How well do first-principles methods describe C10H6N2O2 (P-1)?

Volume
- calculated, r2SCAN+rVV10: 10.34 Å³/atom
- calculated, PET-OMAD-S+D3(BJ) (machine-learned potential): 10.52 Å³/atom
- calculated, r2SCAN+D3(BJ): 10.51 Å³/atom
- expt.: 11.17 Å³/atom (293 K, diffraction)